DFT results

RbInW₂O₈ (space group P3̄m1, no. 164), (0001) face
functional: r2SCAN
surface energy: 0.23 J/m2

tetradymite (Bi₂Te₂S) (space group R3̄m, no. 166)
functional: QSGW with the vertex
vertex-corrected QSGW band gap: 0.93 eV
minimum vertical gap Eg,dir at the vertex-corrected QSGW level: 0.93 eV
measured: band gap = 0.22 eV (polycrystal, from the Seebeck coefficient against temperature)

Ni₂Te (space group P4/nmm, no. 129), NSP calculation
functional: r2SCAN+rVV10
mean atomic volume: 14.6 A^3/atom

Au₄Si (space group I4̄2m, no. 121)
functional: r2SCAN
mean atomic volume: 18.0 A^3/atom